Formula & Space group & System & Functional & Remark & Highest phonon wavenumber at q = 0 (without LO–TO splitting) [1/cm] & experimental value \\
\hline
CuPt-ordered In$_{0.5}$Ga$_{0.5}$P & R3m, rhombohedral & -3.6% biaxial strain in the (10-10) plane & GFN1-xTB (tight binding) & without LO-TO splitting & 379 & unstrained In0.5Ga0.5P (alloy, F-43m): highest zone-centre phonon 372 cm⁻¹ (infrared transmission) \\
AgSn & Pmmn & - & r2SCAN meta-GGA & doubtful: it relaxed to a cell whose proportions differ from the given one's by over 8%; without LO-TO splitting & 123 & - \\
BaTiF6 & P2/m & - & PET-MAD-S 1.6 (machine-learned potential) & without LO-TO splitting & 544 & - \\
tetragonal ordered Cd$_{0.5}$Zn$_{0.5}$Te & P$\bar{4}$m2, tetragonal & - & Stillinger-Weber (force field) & without LO-TO splitting & 262 & - \\